Simulation summary

Within r2SCAN+rVV10, Ca₁₁Te₉Br₄ [C2/m] is found to have a net spin moment of 0.0 Bohr magnetons per atom.

PbCuI₃ [P3̄m1] was studied in hybrid DFT (HSE06), where its computed min. direct gap equals 2.68 eV.

Within our DFT code (PBEsol), Si: silicon with 3 H added, structure 911dc1 is found to have an E_rel (start = 0) of -0.47 eV.

LaTaON₂ [Fmmm] was studied in r2SCAN+rVV10, where its net spin moment equals 0.0 Bohr magnetons per atom.

Within r2SCAN+rVV10, LuIrPo(110) [F4̄3m] is found to have an electron work function of 3.7 eV.

Within VASP (PBEsol with hybrid band edges), ZnTe incorporating 40% ZnSe and 10^17.5 nitrogen atoms per cm³, grown at 500 °C with anion share 0 under a hydrogen pressure of 10^−1 bar and subsequently heat-treated at 450 °C is found to have a decimal logarithm of the hole number density per cubic centimetre of 17.15, a log10 of the solid solubility limit in atoms/cm³ of 17.97 and a solute supersaturation Δμ of -0.0717 eV.

Within hybrid DFT (HSE06), CsErZnSe₃ [Cmcm] (remark: 4f levels left out) is found to have a computed band gap of 3.0 eV. In experiments on CsErZnSe3 (Cmcm), the optical gap is 2.56 eV (for the face normal to the 10.9 Å axis, at an unstated temperature, by optical absorption, on a single crystal).

The (111) surface of NaAu2 [Fd-3m] was studied in RPBE, where its dissociative adsorption barrier of gas-phase NH₃ (RPBE) equals 1.12 eV, its ΔE‡(NH₃* dissociation, RPBE) equals 1.54 eV, its RPBE energy of the NH₃ dissociation transition state relative to the gas-phase molecule and clean surface equals 1.12 eV, its RPBE molecular adsorption energy of NH₃ equals -0.42 eV and its E_ads(dissociated NH₃, adjacent fragments, RPBE) equals 0.35 eV.

Ho2Ni2Bi3Sb [P4mm] was studied in DFT (r2SCAN), where its volume equals 23 Å3/atom.

cubic perovskite CsCaF3 [Pm-3m] was studied in DFT (r2SCAN), where its net spin moment equals 0.0 Bohr magnetons per atom.

cotunnite-type CaH2 [Pnma] was studied in r2SCAN+rVV10, where its computed min. direct gap equals 4.20 eV.

NpSiTe [P2₁/m] was studied in DFT (r2SCAN), where its volume equals 26 Å3/atom.

Within DFT (r2SCAN), KH₂PO₄ [Fdd2] is found to have a volume of 12 Å3/atom. In the lab, it shows a volume of 11.85 Å³/atom (diffraction).

Within DFT (r2SCAN), Sr₂YSbO₆ [C2/m] is found to have a shallow-donor binding energy in the hydrogenic effective-mass approximation of 27.55 meV, an effective donor Bohr radius aD of 14.5 Å and a static dielectric constant for point-charge screening of 17.8.

PbAl₂Te₄ [I4̄2m] was studied in HSE06+D3, where its net spin moment equals 0.0 Bohr magnetons per atom.

NaNi₂MnO₆ [C222₁] was studied in r2SCAN+U, where its volume equals 12 Å3/atom.

10^19.75 cm⁻³ Be-doped BAs from growth at 800 °C and anion share 1 was studied in our DFT code (r2SCAN), where its decimal logarithm of the hole number density per cubic centimetre equals 19.75 and its solute supersaturation Δμ equals 0.208 eV.

BaCuBi(101̄0) [P6₃/mmc] was studied in DFT (r2SCAN), where its E_surf equals 0.6 J/m2.

Within r2SCAN, averaged at 300 K, CsYZnSe3 [Cmcm] is found to have a direction-averaged hole mass of 0.72 m₀.

Within PET-MAD, by classical dynamics, ScZrF₇ [P4̄2₁m] (element: F, temperature: 800, vacancies: 0) (remark: from simulated cells that differ widely) is found to have a log₁₀ Dtr of F in the defect-free crystal at 800 K (uMLIP-MD, value or upper bound) of -5.81 cm²/s, a log ionic conductivity log₁₀ σ_F at 800 K, or its upper bound, from universal-potential MD simulations of the ideal crystal of -1.03 S/cm and an Arrhenius activation energy of F diffusivity in the defect-free lattice from MD with a universal interatomic potential of 0.28 eV.

Within DFT (r2SCAN), SrHF [P4/nmm] is found to have an E_form of -2.4 eV per atom.

Within DFT (r2SCAN), NaF [Pm3̄m] is found to have a B0 of 60 GPa. Measurements on it find a bulk modulus of 103 GPa (B2, powder, isothermal, high-pressure phase, extrapolated to zero pressure, derivative assumed 4, static compression).

Within DFT (r2SCAN), CuI [R3m] is found to have a computed min. direct gap of 1.86 eV. When CuI (γ, F-43m) is measured, the band gap is 3.1 eV (direct).

Within r2SCAN+rVV10, CrB-type YbSi(001) is found to have an E_surf of 1.2 J/m2.